Hf2TiVO8 (hafnium titanium vanadium oxide) [C222, no. 21] was studied in r²SCAN (remark: doubtful: it includes the strain energy of another functional's geometry), where its E_form equals -3.37 eV atom⁻¹.
Within HSE06, a 2D slab of CdI2-type hafnium disulfide (1 layer) is found to have an ionization potential (IP) of 6.93 eV.
Within r2SCAN+rVV10, Hf2ZrTiWN5 [Imm2] (remark: doubtful: it includes the strain energy of another functional's geometry) is found to have a mixing energy relative to Hf2ZrTi2N5 and Hf2ZrW2N5 in the Imm2 structure of 15.24 meV per atom.
A 2D slab of 2H-WSSe (3 layers) was studied in MACE-MPA-0+D3(BJ) (machine-learned potential), where its energy of cleavage equals 0.54 J/m².
A v_Li (q = 0) center in lithium aluminum disulfide [P3m1, no. 156] (36-atom cell) was studied in PBE, where its cell spin magnetic moment equals 1 μ_B and its maximum local spin moment equals 0.134 μ_B.
Within LDA, a (11-20) slab of ScAlN2 (scandium aluminum nitride) [R-3m, no. 166] (6.0 Å film) is found to have an electron affinity of 3.14 eV.
Within r²SCAN, the (100) surface of MgPb [Pmma] (8.0 Å film) is found to have a vacuum work function of 3.75 eV.
Within PBE, the (001) surface of α-cristobalite-like CO2 [P41212] (4.2 Å film) is found to have an electron affinity of 3.81 eV.
Within PBE, a (110) slab of W-Mo compound W2Mo [Cmme, no. 67] (5.1 Å film) is found to have a vacuum work function of 4.26 eV.
Within PBE+D3(BJ), a 2D slab of Bi4SeS5 [Pm, no. 6] (2 layers) (remark: doubtful) is found to have an ionization potential (IP) of 5.72 eV.
Within r2SCAN+D3(BJ), a sheet of W2Se3S [Cm] (1 layer) is found to have an ionization potential (IP) of 5.39 eV.
The (001) surface of GeSiO4 [C2] (19.0 Å film) was studied in PBEsol, where its ionization potential (IP) equals 8.28 eV.
Within optB88-vdW, cubic perovskite strontium titanate is found to have a Voigt–Reuss–Hill shear modulus of 114.8 GPa, an E_VRH of 283.8 GPa, a single-crystal elastic constant C11 of 334.4 GPa, a single-crystal elastic constant C12 of 101.4 GPa, a single-crystal elastic constant C44 of 113.7 GPa and a Poisson's ratio (Hill) of 0.236. Experiment gives it a shear modulus of 112.8 GPa (pulse-echo ultrasonics at ambient conditions), a Young's modulus of 285 GPa, a C11 of 318.1 GPa (single crystal, 293 K, ultrasonic), a C12 of 102 GPa (single crystal), a C44 of 121.5 GPa (single crystal, 300 K) and a Poisson's ratio of 0.23.
Within LDA, the Ta-W compound TaW5 [P2/m, no. 10] is found to have an E_form of -0.06 eV atom⁻¹.
A (110) slab of Fe-Co-Ni compound FeCoNi2 [Pmmm, no. 47] (8.0 Å film) was studied in PBE, where its computed electronic band gap equals 0.00 eV.
Within r²SCAN, a v_O (q = 0) center (site 1 of 4) in LaYNb2O8 (lanthanum yttrium niobium oxide) [C2, no. 5] (24-atom cell, from the pure elements) is found to have an E_form of 6.09 eV.